{"formula": "K1 Na1 Te3 Zr1", "sg": "P2₁, No. 4", "xc": "r2SCAN+rVV10", "V/N [Å3/atom]": 35.9}
{"formula": "Na3Ge3AsP2", "sg": "R3m", "xc": "r2SCAN meta-GGA", "V/N [Å3/atom]": 22.6}
{"formula": "B4 C1 Ti2 V1", "sg": "R3̄m, No. 166", "xc": "r2SCAN meta-GGA", "V/N [Å3/atom]": 8.6}
{"formula": "As1 O4 Sb1", "sg": "I4₁/amd, No. 141", "expt.": "As1 O4 Sb1 (P21/m): volume = 14.65 Å³/atom (diffraction)", "xc": "r2SCAN meta-GGA", "V/N [Å3/atom]": 13.6}
{"formula": "MoO3·H2O", "sg": "P21/c", "xc": "r2SCAN+rVV10", "V/N [Å3/atom]": 9.9}
{"formula": "Cs4UO5", "sg": "I4/m", "xc": "r2SCAN meta-GGA", "V/N [Å3/atom]": 26.1}
{"formula": "Cs1 F6 Pb2 Rb1", "sg": "Pmc2₁, No. 26", "xc": "r2SCAN meta-GGA", "V/N [Å3/atom]": 21.4}
{"formula": "wolframite InTaO₄", "expt.": "volume = 11.98 Å³/atom (diffraction)", "xc": "r2SCAN+rVV10", "V/N [Å3/atom]": 12.0}